Calculations on SrZnO$_{2}$ (strontium zincate) (Cmcm) (lattice fixed to that of BaZnO$_{2}$) with HSE06 yield a calculated lowest direct bandgap of 3.132 eV. Experimentally, SrZnO2 (Pnma) has a band gap of 3.95 eV (nanostructure, optical absorption edge).

With r²SCAN+rVV10, we obtain for Be$_{4}$CdTe$_{5}$ (I$\bar{4}$m2) ([001] axis strained uniaxially by -1.6%) a calculated lowest direct bandgap of 2.005 eV.

Calculations on NaAsTe$_{2}$ (R$\bar{3}$m) with r²SCANh yield a calculated lowest direct bandgap of 1.717 eV.

With B3LYP, we obtain for CsZn4P2As (P4/mmm) a calculated lowest direct bandgap of 1.248 eV.

Calculations on GaAlB$_{2}$N$_{4}$ (Amm2) (+1.6% biaxial (001) strain at constant perpendicular cell length) with r²SCAN yield a calculated lowest direct bandgap of 3.623 eV.

Calculations on Mg$_{2}$Hg$_{2}$ZnTe$_{5}$ (R3m) with BLYP+D3 yield a calculated lowest direct bandgap of 0.588 eV.

With SCAN, we obtain for Ca$_{6}$PtO$_{8}$ (Fm$\bar{3}$m) a calculated lowest direct bandgap of 2.283 eV.

With HSE06+D3(BJ), we obtain for TeS$_{2}$ (tellurium disulfide) (P$\bar{3}$m1) ((0001)-plane biaxial strain: +1.5%) a calculated lowest direct bandgap of 0.743 eV.

Calculations on Ca2NI (P63/mmc) (+3% biaxial strain in the (10-10) plane, other dimensions held) with HSE06 yield a calculated lowest direct bandgap of 3.167 eV.

Calculations on Al$_{5}$N$_{2}$P$_{3}$ (R3m) (uniaxially strained by -2.4% along [11$\bar{2}$0], zero transverse strain) with HISS yield a calculated lowest direct bandgap of 0.965 eV, a strain-induced change in total energy of 6.105 meV atom⁻¹ and a uniaxial tensile stress (negative in compression) of -5.270 GPa.

Calculations on RaSnO$_{3}$ (Pm$\bar{3}$m) with HSE06 yield a calculated lowest direct bandgap of 2.229 eV.

Calculations on Cl (Cmce) with optB86b-vdW yield a calculated lowest direct bandgap of 2.184 eV.

With HSE06, we obtain for BaZrN$_{2}$ (P4/nmm) a calculated lowest direct bandgap of 2.095 eV. In the lab, it shows a smallest direct gap of 1.99 eV (298 K, diffuse reflectance).

With r²SCAN, we obtain for cubic cadmium(II) sulfide (F$\bar{4}$3m) (uniaxially strained by +2% along [110], zero transverse strain) a calculated lowest direct bandgap of 1.453 eV. Experimentally, unstrained CdS (sphalerite, F-43m) has a band gap of 2.42 eV (298 K).

With optB88-vdW, we obtain for ilmenite-type LN a calculated lowest direct bandgap of 3.771 eV. In experiments on LiNbO3 (R3c), the smallest direct gap is 4.0 eV (single crystal, 298 K, direct transition).

Calculations on monoclinic As2Se3 (P21/c) with DSH yield a calculated lowest direct bandgap of 2.434 eV. In experiments on As2Se3 (phase not stated), the smallest direct gap is 2.2 eV (single crystal, optical absorption and photoconduction).